## ZnCaSeS in P3m1, no. 156
r2SCAN results
mass density: 3.34 g/cc
decomposition energy (negative if stable): 219 meV atom⁻¹
atomization energy per atom: 3.70 eV per atom

## Na3Co2SbO6 in C2/m
r²SCAN+U results
remark: the magnetic order is undecided
maximum atomic magnetic moment μ_max: 2.62 μ_B
volume magnetization μ_0M: 0.53 T
energy by which FM order is favored over the best competing order: 0.0 meV per magnetic atom
lab value: ordered moment 1.79 μB (for Co, 1.5 K, neutron powder diffraction)

## In3La2Ge3 in Pmmm, no. 47
r2SCAN results
mass density: 7.14 g/cc
decomposition energy (negative if stable): 81 meV atom⁻¹
atomization energy per atom: 3.84 eV per atom
DOS at E_F: 0.51 per eV per atom

## NbSe5 in Cmcm, no. 63
r2SCAN results
formation enthalpy: -0.48 eV per atom

## (10-10)-oriented Au6Sr2Ge3 surface in P-62m, no. 189
r2SCAN results
WF: 4.25 eV

## Ir3ThB2 in P6/mmm, no. 191
r2SCAN results
formation enthalpy: -0.75 eV per atom

## GaMg2 in P-62c, no. 190
r2SCAN results
phonon-limited resistivity along the most conductive direction at room temperature: 27.18 uOhm cm

## Ti3O3N2 in Cmcm, no. 63
HSE06+D3 results
calculated bandgap energy: 2.78 eV

## RbMg4P3 in R-3m
phonons at Γ and the response to a field (r²SCAN+rVV10) results
static dielectric constant used in AMSET: 11.3
effective polar optical phonon energy ħω_po: 31 meV

## ScSr2O3 in Immm, no. 71
r2SCAN results
mean atomic volume: 14.7 Å³ per atom

## Ti2SbP in P63/mmc
r²SCAN, from the optical spectrum results
plasma frequency ω_p of the free electrons: 2.32 eV

## InSiTe3 in P-31m
HSE06 results
calculated bandgap energy: 0.95 eV

## NaEuIrH6 in F-43m
r2SCAN results
bulk modulus B_0: 43 GPa

## Sn2MnO6 in Pbcn, no. 60
r²SCAN+U results
mass density: 6.57 g/cc
decomposition energy (negative if stable): 43 meV atom⁻¹

## Pd3Se2 in R32, no. 155
r²SCAN+rVV10 results
formation enthalpy: -0.30 eV per atom

## (2 0 -1)-oriented Zr4HfN surface in C2/c, no. 15
r2SCAN results
E_surf: 2.00 J/m²